Simulation summary

With r2SCAN-L, we obtain for Hf1 P2 Ru2 in I4/mmm, #139 an electronic density of states near the Fermi level (within about 0.2 eV) of 0.352 states/eV per atom.

Calculations on W2Ti2CuAl3 in P4mm with r2SCAN yield an electronic density of states near the Fermi level (within about 0.2 eV) of 0.827 states/eV per atom.

Calculations on Ni1 Ru2 W1 in P4/mmm, #123 with r2SCAN+rVV10 yield an electronic density of states near the Fermi level (within about 0.2 eV) of 0.514 states/eV per atom and an average Fermi velocity of 5.080 10⁵ m/s.

With PBEsol, we obtain for IrPdCuGa in F-43m (at 10 GPa) an electronic density of states near the Fermi level (within about 0.2 eV) of 0.337 states/eV per atom and an average Fermi velocity of 5.810 10⁵ m/s.

Calculations on CuAu in P-3m1 (on the lattice of PtAu) with r2SCAN+SOC yield an electronic density of states near the Fermi level (within about 0.2 eV) of 0.300 states/eV per atom and an average Fermi velocity of 10.81 10⁵ m/s.

Calculations on Cu1 Nb1 Pt1 Rh1 in I-4m2, #119 with PBEsol yield an electronic density of states near the Fermi level (within about 0.2 eV) of 0.418 states/eV per atom, an average Fermi velocity of 5.667 10⁵ m/s, a G_H of 100.3 GPa, a Young's modulus E in the Hill approximation of 265.5 GPa, an elastic tensor component C11 of 323.1 GPa and an elastic tensor component C12 of 213.6 GPa.

Calculations on P2 Ru2 Sr1 in I4/mmm, #139 with r2SCAN yield an electronic density of states near the Fermi level (within about 0.2 eV) of 0.319 states/eV per atom, a free-carrier plasma energy averaged over all directions of 3.791 eV, an in-plane Drude plasma frequency of 3.978 eV, a c-axis Drude plasma frequency of 3.387 eV, a ρ × λ (directional average) of 20.61 10⁻¹⁶ Ω m² and a ρλ perpendicular to the c-axis of 19.18 10⁻¹⁶ Ω m².

When ReO3 (Pm-3m) is measured, the plasma energy is 5.5 eV (by Drude analysis of optical data, on a bulk sample). When unstrained ReO3 (Pm-3m) is measured, the plasma energy is 5.5 eV. With PBEsol, we obtain for cubic ReO3 (+0.5% axial strain in the [111] direction) an electronic density of states near the Fermi level (within about 0.2 eV) of 0.219 states/eV per atom, an average Fermi velocity of 8.714 10⁵ m/s, a free-carrier plasma energy averaged over all directions of 5.806 eV, an in-plane Drude plasma frequency of 5.787 eV, a c-axis Drude plasma frequency of 5.845 eV and a ρ × λ (directional average) of 13.03 10⁻¹⁶ Ω m².